Simulation summary

## alpha-sodium thioantimonate
r2SCANh results
V/N: 23.3 Å³ per atom
measured: volume 23.39 Å³/atom (diffraction)

## V2As3 (C2/m)
r2SCAN results
V/N: 17.9 Å³ per atom

## Cu2SrGeSe4 (Ama2)
r2SCAN results
V/N: 23.9 Å³ per atom

## Si7P3H13 (R3m)
r2SCAN results
V/N: 17.8 Å³ per atom

## RhNiP (Pnma)
r2SCAN results
V/N: 11.8 Å³ per atom

## Ba2SiS4 (Pnma)
r2SCAN+rVV10 results
V/N: 26.7 Å³ per atom

## MgCs2I3Br (Immm)
r2SCAN+rVV10 results
V/N: 42.0 Å³ per atom

## YAuO6Se (C2/m)
r2SCAN+rVV10 results
V/N: 14.8 Å³ per atom

## RbBa2Nb3O10 (Amm2)
r2SCAN results
V/N: 14.5 Å³ per atom

## lead metastannate (PbSnO3) (R-3)
r2SCAN+rVV10 results
V/N: 16.4 Å³ per atom
measured: PbSnO3 (Fd-3m): volume 15.39 Å³/atom (diffraction)

## La3CoO (P-3m1)
r2SCAN results
V/N: 26.2 Å³ per atom

## Co2TaB4 (P-4m2)
r2SCAN results
V/N: 8.4 Å³ per atom